* Br4 I2 K2 Te1 (I4/m, tetragonal), +1.5% isotropic strain within the (001) plane: PBEsol volume 36 Å³/atom
* brownmillerite Sr2In2O5 (Ima2), -1.6% uniaxial strain along [100]: r²SCAN volume 16 Å³/atom; vs measured: unstrained Sr2In2O5 (Ima2): volume = 15.46 Å³/atom (diffraction)
* Cd1 S4 Se2 Zn5 (P3m1, trigonal), 2 GPa: PET-OMat-S (machine-learned potential) volume 22 Å³/atom
* CdCN2 (I-42d), -0.75% biaxial strain in the (100) plane: PET-OMAD-S+D3(BJ) (machine-learned potential) volume 16 Å³/atom; vs measured: unstrained CdCN2 (R-3m): volume = 13.10 Å³/atom (diffraction)
* Ac4AsPH4Br2 (C2/m): PBEsol volume 22 Å³/atom
* Bi3 Ga3 In1 P1 (Pmm2, orthorhombic): PET-OMat-S (machine-learned potential) volume 32 Å³/atom
* NiAs-type RhBi (P63/mmc): r²SCAN volume 21 Å³/atom; vs measured: volume = 20.55 Å³/atom (diffraction)
* Cl1 F1 Gd1 I1 (R3m, rhombohedral): rVV10 volume 25 Å³/atom
* tetragonal Fe₂B: HSE03 volume 10 Å³/atom; vs measured: volume = 9.24 Å³/atom (diffraction)
* Ni2SnSb (P-6m2): HSE06 volume 17 Å³/atom
* Mo1 V1 (Pm3̄m, cubic): TM volume 14 Å³/atom
* CuCoS2 (P21/m): PBEsol+U volume 16 Å³/atom
* B1 Li1 O4 Sn1 (I4̄, tetragonal): HSE06 volume 11 Å³/atom
* Ti4MoCo3 (P4/mmm): HSE12 volume 13 Å³/atom
* tetragonal scheelite BiVO4 (I41/a), +1% biaxial strain in the (001) plane: PBEsol volume 13 Å³/atom; vs measured: unstrained BiVO4 (Pbcn): volume = 13.44 Å³/atom (diffraction)
* Mn2FeSi (P4/mmm): PBEsol volume 11 Å³/atom
* Ba1 Y1 (P6̄m2, hexagonal): HSEsol volume 41 Å³/atom
* Al8 Ni1 Zr2 (P4/mmm, tetragonal): PBEsol volume 16 Å³/atom
* As1 Lu1 O8 V1 Y1 (I4̄m2, tetragonal): r²SCAN volume 13 Å³/atom
* Br5 I1 Li2 Te1 (Cm, monoclinic), under uniaxial strain of +2% in the [100] direction: r²SCAN+D3(BJ) volume 29 Å³/atom
* Ga1 N1 (P6₃/mmc, hexagonal): GFN1-xTB (tight binding) volume 11 Å³/atom; vs measured: Ga1 N1 (P63mc): volume = 11.52 Å³/atom (diffraction)
* Al1 As1 Ga2 P2 (I4̄m2, tetragonal): LDA volume 21 Å³/atom
* Ga1 La1 Se2 (R3̄m, rhombohedral): r²SCAN volume 30 Å³/atom
* Au1 Mg4 Pt3 Sb4 (P4̄3m, cubic): r²SCAN volume 21 Å³/atom